First-principles data

| crystal | space group | case | theory | remark | V/N [Å³/atom] | measured |
|---|---|---|---|---|---|---|
| hexagonal Sc₆ZnS₂ | P6̄2m, hexagonal | ordered, space group P6̄2m, 67% unlike pairs | PET-OMat-S (machine-learned potential) | - | 19 | - |
| orthorhombic Cr₅PtPdNi₃ | Amm2, orthorhombic | - | r2SCAN meta-GGA | doubtful | 13 | - |
| trigonal IrAg₂CuAl₄ | P3m1, trigonal | biaxial ε∥ = +1.5%, (0001) plane | PET-OMat-S (machine-learned potential) | - | 16 | - |
| Zr2Si | I4/mcm | - | r2SCAN+D3(BJ) | - | 19 | volume 19.39 Å³/atom (diffraction) |
| MgZnO2 | C2/m | - | DFT (PBEsol) | - | 10 | - |
| tetragonal RuRh₂In₃ | I4/mmm, tetragonal | biaxial ε∥ = +2.25%, (001) plane | PET-MAD-S 1.6 (machine-learned potential) | - | 17 | - |
| cubic perovskite FeBiO₃ | - | - | DFT (PBEsol) | not the ground state | 12 | FeBiO3 (R3c): volume 12.47 Å³/atom (295 K, diffraction) |
| NaLiZnTe2 | P3m1 | - | HSE06 hybrid DFT | - | 27 | - |
| hexagonal Fe₃Ir | P6₃/mmc, hexagonal | biaxial ε∥ = -1.5%, (0001) plane | MACE-MPA-0 (machine-learned potential) | - | 12 | - |
| trigonal TiSi₃NbC₅ | P3m1, trigonal | +1% axial strain in the [0001] direction | GAM | - | 12 | - |
| orthorhombic Cd₂Y₄Au₄ZnAgIn₆ | Imm2, orthorhombic | - | r2SCAN meta-GGA | - | 22 | - |
| orthorhombic CaAuIn | Pnma, orthorhombic | under 1 GPa pressure | DFT (PBEsol) | - | 23 | CaAuIn (Pnma) at ambient pressure: volume 23.72 Å³/atom (diffraction) |